First-principles data

Formula; Space group; Theory; Elastic stiffness constant C33 [GPa]; Elastic stiffness constant C44 [GPa]; Elastic stiffness constant C66 [GPa]; expt.
orthorhombic perovskite CaZrO3; -; PBE+D3; 256; 80.7; 91.4; -
L12 ZrRh3; Pm-3m; RPBE; 298; 134; 134; -
Pd; -; AM05; 246; 75.7; 75.7; C44 71.37 GPa (single crystal, 293 K, ultrasonic)
Hg1 In2 Te4; I-42m; RPBE; 24.6; 12.7; 18.8; C33 44.7 GPa (defect stannite, single crystal, 77 K or room temperature, ultrasonic pulse superposition), C44 21.4 GPa (defect stannite, single crystal, 77 K or room temperature, ultrasonic pulse superposition), C66 24.1 GPa (defect stannite, single crystal, 77 K, ultrasonic)
C2 K2 Mg1 O6; R-3m; MS2; 59.4; 11.2; 60.2; -
blue gold (AuIn2); -; PBE0; 83.4; 25.0; 25.0; -
rock salt YbAs; -; DFT-LDA; 185; 19.3; 19.3; C44 47 GPa (NaCl structure, single crystal, Brillouin scattering)
BIBO (BiB3O6); -; BEEF-vdW; 116; 13.2; 66.6; -
L12 FeNi3; -; GGA-PBE; 277; 131; 131; C44 124 GPa (298 K)
HgTe; F-43m; PBE+D3; 48.6; 18.7; 18.7; C44 22.2 GPa
Br1 Na1 O3; P2_13; AM05; 45.3; 14.3; 14.3; C44 15 GPa (cubic, single crystal, 298 K)
B2 RuAl; Pm-3m; BEEF-vdW; 311; 122; 122; -
D024 TiNi3; -; B3LYP; 329; 79.4; 100; -
NiSO4·H2O; C2/c; r²SCAN+U; 99.2; 35.9; 25.5; -
rock-salt CsH; Fm-3m; AM05; 20.4; 5.8; 5.8; -
Ca2 Mg1 O7 Si2; P-42_1m; r²SCANh; 167; 29.1; 64.8; C33 151 GPa (295 K, piezoelectric resonance), C44 30 GPa (295 K, piezoelectric resonance), C66 54 GPa (295 K, piezoelectric resonance)
Cl4 Cs2 Cu1; Pnma; r²SCANh; 24.1; 1.5; 4.2; -
ThO2; Fm-3m; revTPSS; 362; 76.6; 76.6; C44 79 GPa (single crystal, ultrasonic pulse echo)
Ag1 Bi1 Br6 Cs2; Fm-3m; r²SCAN+D4; 44.6; 8.2; 8.2; C44 10.1 GPa (single crystal, 293 K, Brillouin light scattering)
perovskite KZnF3; -; revPBE; 98.4; 31.0; 31.0; C44 38.1 GPa
Au; -; revPBE+D3; 193; 43.2; 43.2; C44 42 GPa (cubic, single crystal, 296.5 K)
Bi2 Ga4 O9; Pbam; r²SCAN+D4; 226; 69.5; 78.8; -
CdCr2Se4 spinel; -; vdW-DF-cx; 93.0; 32.4; 32.4; -
skutterudite RhSb3; -; HSE06 hybrid DFT; 204; 56.2; 56.2; -